First-principles data

With PBE+D3(BJ), we obtain for WMoS3Te (P3m1, No. 156) (+3% biaxial strain in the (0001) plane, other dimensions held) an energy relative to the unstrained cell of 24.29 meV/atom and a mean in-plane stress, positive in tension of 6.596 GPa.
With GGA-PBE, we obtain for a sheet of SnPt2TeS2Se3 (remark: doubtful) an ionization energy of 5.76 eV.
Calculations on Zr2PdNi (P4/mmm) with EAM (force field) (remark: doubtful: it relaxed to a cell whose proportions differ from the given one's by over 8%) yield an elastic constant C44 of 69.63 GPa and a Poisson's ratio (Hill average) of 0.364.
Calculations on 2H-tungsten diselenide (P63/mmc, No. 194) with r²SCAN+rVV10 yield a hole mass (harmonic mean over directions) of 0.826 m_e. In experiments on WSe2 (single layer, P63/mmc), the hole mass is 0.54 m_e (monolayer, film, ARPES).
Calculations on Ba2HfZrSe6 (P-3m1) with PET-MAD-S 1.6 (machine-learned potential) (remark: without LO-TO splitting) yield a top optical phonon of 264 cm-1.
Calculations on IrSn2 (Fm-3m, No. 225) with GGA-PBEsol (remark: without LO-TO splitting) yield a top optical phonon of 152 cm-1.
With EAM (force field), we obtain for TiCoPtCu (Pmmm, No. 47) (remark: doubtful: it relaxed to a cell whose proportions differ from the given one's by over 8%) a shear modulus (Hill average) of 54.10 GPa, a Young's modulus (Hill average) of 146.9 GPa, a Poisson's ratio (Hill average) of 0.357, a longitudinal speed of sound in a polycrystal of 4.645 km/s, a transverse speed of sound in a polycrystal of 2.188 km/s and an elastic Debye temperature of 308.5 K.
Calculations on W5Ni (Cmmm) (at 7.5 GPa) with GGA-PBEsol yield a volume of 14.6 Å³/atom.